Calculated properties

Task: estimate the r2SCAN result for Mo2CrGa (space group Ama2, No. 40).
Answer: total magnetic moment per atom 0.00 μB per atom

Q: What does r2SCAN+rVV10 give for YScSb (space group I4/mmm)?
A: The total magnetic moment per atom is 0.46 μB per atom.

Q: What does r2SCAN give for Co2Pt (space group Immm, No. 71)?
A: The total magnetic moment per atom is 1.45 μB per atom.

Task: estimate the r2SCAN result for Zr4MnRu3 (space group P4/mmm, No. 123).
Answer: total magnetic moment per atom 0.26 μB per atom

Q: What does r2SCAN give for Ta2Cr3Mn (space group R-3m)?
A: The total magnetic moment per atom is 0.00 μB per atom.

Task: estimate the r2SCAN result for Zr2Fe3Al (space group R-3m, No. 166).
Answer: total magnetic moment per atom 0.00 μB per atom

Task: estimate the r2SCAN result for Sc2Co2In (space group Cmmm, No. 65).
Answer: total magnetic moment per atom 0.36 μB per atom

Q: What does r2SCAN+U give for K4ScNp3O12 (space group C2/m)?
A: The total magnetic moment per atom is 0.10 μB per atom.

Q: What does r2SCAN give for LaMgIrO6 (space group P312)?
A: The total magnetic moment per atom is 0.22 μB per atom.

Task: estimate the r2SCAN+U result for Ni2GaGeO6 (space group R3, No. 146).
Answer: total magnetic moment per atom 0.30 μB per atom

Q: What does r2SCAN+U give for La3NiAl2O9 (space group P321, No. 150)?
A: The total magnetic moment per atom is 0.07 μB per atom.

Task: estimate the r2SCAN result for TiMn2Rh3 (space group P4/mmm).
Answer: total magnetic moment per atom 0.00 μB per atom

Q: What does r2SCAN+rVV10 give for C14H14CuN8O12 (space group P-1, No. 2)?
A: The total magnetic moment per atom is 0.02 μB per atom.

Task: estimate the r2SCAN+U+rVV10 result for Rb3Mn2Br5Cl2 (space group I4/mmm).
Answer: total magnetic moment per atom 0.00 μB per atom

Q: What does r2SCAN+rVV10 give for La7Co2Bi3 (space group Cmmm, No. 65)?
A: The total magnetic moment per atom is 0.07 μB per atom.

Q: What does r2SCAN+rVV10 give for V5Te8 (space group P-3m1)?
A: The total magnetic moment per atom is 0.71 μB per atom.

Q: What does r2SCAN give for Ce2NiCrS5 (space group Cmc2_1, No. 36)?
A: The total magnetic moment per atom is 0.44 μB per atom.

Task: estimate the r2SCAN result for AgZnRuF6 (space group P-31c, No. 163).
Answer: total magnetic moment per atom 0.00 μB per atom

Task: estimate the r2SCAN+U result for langasite Ba3Fe3NbSi2O14.
Answer: total magnetic moment per atom 0.22 μB per atom

Q: What does r2SCAN give for CeMgZn2 (space group Fm-3m, No. 225)?
A: The total magnetic moment per atom is 0.23 μB per atom.

Task: estimate the r2SCAN+rVV10 result for Sr2PaNpS6 (space group P21/c).
Answer: total magnetic moment per atom 0.40 μB per atom

Task: estimate the r2SCAN result for Th2CoSi2 (space group C2/m, No. 12).
Answer: total magnetic moment per atom 0.00 μB per atom

Q: What does r2SCAN give for ZrMn6Ge5Sb (space group P-6m2, No. 187)?
A: The total magnetic moment per atom is 0.00 μB per atom.

Task: estimate the r2SCAN+rVV10 result for EuSe (space group Pm-3m).
Answer: total magnetic moment per atom 3.50 μB per atom
Experiment gives EuSe (Fm-3m) a saturation moment per atom of 3.35 μB (powder, saturation magnetization extrapolated to 0 K).